{"compound": "LiCuAl2Se4 (lithium copper aluminum selenide)", "space_group": "I-42m", "system": "substitutional germanium impurity at the aluminum site (GeAl), 1 in 8", "method": "r2SCAN", "calculated largest gap near E_F [eV]": 0.475, "calculated E_LUMO − E_HOMO [eV]": 0.000}
{"compound": "Ba4PtO6 (barium platinum oxide)", "space_group": "R-3c", "method": "HSE06", "calculated largest gap near E_F [eV]": 3.403, "calculated E_LUMO − E_HOMO [eV]": 3.403}
{"compound": "Rb4KF5", "space_group": "I4/m", "system": "Cs substituting for Rb, 1 in 12", "method": "HSE06", "calculated largest gap near E_F [eV]": 7.591, "calculated E_LUMO − E_HOMO [eV]": 7.591}
{"compound": "Zn3S2Se", "space_group": "P-4m2", "method": "PBEsol", "calculated largest gap near E_F [eV]": 1.655, "calculated E_LUMO − E_HOMO [eV]": 1.655}
{"compound": "GaAl2N3 (gallium aluminum nitride)", "space_group": "I-4m2", "system": "neutral nitrogen vacancy (VN) (next to 4 Al), 54-atom cell", "method": "HSE06", "calculated largest gap near E_F [eV]": 2.957, "calculated E_LUMO − E_HOMO [eV]": 0.000, "cell spin magnetic moment [Bohr magnetons]": 1, "maximum local spin moment [Bohr magnetons]": 0.028, "measured": "GaAl2N3 (alloy, P63mc): band gap 4.87 eV (film, optical transmittance and reflectance)"}
{"compound": "KRhTe2 (potassium rhodium telluride)", "space_group": "P-3m1", "system": "substitutional iridium impurity at the rhodium site (IrRh), 1 in 9", "method": "HSE06", "calculated largest gap near E_F [eV]": 1.010, "calculated E_LUMO − E_HOMO [eV]": 1.010}
{"compound": "Cd4Sn5GeO16", "space_group": "P-1", "system": "neutral oxygen vacancy (VO) (site 8 of 8), 26-atom cell", "method": "r2SCAN", "calculated largest gap near E_F [eV]": 1.274, "calculated E_LUMO − E_HOMO [eV]": 1.274}
{"compound": "In4Ga4P7As", "space_group": "P1", "system": "neutral P vacancy (site 3 of 7), 32-atom cell", "method": "optPBE-vdW", "calculated largest gap near E_F [eV]": 0.551, "calculated E_LUMO − E_HOMO [eV]": 0.000}
{"compound": "Sr3Sb2S4Te2", "space_group": "R-3m", "system": "neutral native tellurium interstitial (Te_i), 33-atom cell", "method": "HSE06+D3(BJ)", "calculated largest gap near E_F [eV]": 1.126, "calculated E_LUMO − E_HOMO [eV]": 1.126}
{"compound": "RbLiTe (rubidium lithium telluride)", "space_group": "P4/nmm", "system": "substitutional cesium impurity at the rubidium site (CsRb), 1 in 16", "method": "r2SCAN+D3(BJ)", "calculated largest gap near E_F [eV]": 2.951, "calculated E_LUMO − E_HOMO [eV]": 2.951}
{"compound": "PbC2N2S2", "space_group": "C2/c", "system": "neutral nitrogen-on-sulfur antisite defect (NS), 28-atom cell", "method": "LDA", "calculated largest gap near E_F [eV]": 2.169, "calculated E_LUMO − E_HOMO [eV]": 0.212}
{"compound": "orthorhombic silicon diarsenide", "method": "HSE06+D3(BJ)", "calculated largest gap near E_F [eV]": 1.144, "calculated E_LUMO − E_HOMO [eV]": 1.144}